DFT results

| compound | space group | case | experimental value | functional | result |
|---|---|---|---|---|---|
| WMoSe4 | C2/m | neutral Mo-on-W antisite, 24-atom cell | Mo0.5W0.5Se2 (monolayer, P63/mmc): optical gap 1.63 eV (monolayer, 12 K, photoluminescence) | rev-vdW-DF2 | computed largest spacing between adjacent energy levels near the Fermi level 0.854 eV; computed energy gap between occupied and unoccupied states 0.854 eV |
| ordered Hf0.5Zr0.5O2 | I41/a | neutral Li_{i}, 24-atom supercell | - | HSE06@PBE | computed largest spacing between adjacent energy levels near the Fermi level 4.738 eV; computed energy gap between occupied and unoccupied states 0.864 eV; total spin moment ms of the cell 1 Bohr magnetons; maximum spin magnetic moment on a single atom 0.146 Bohr magnetons |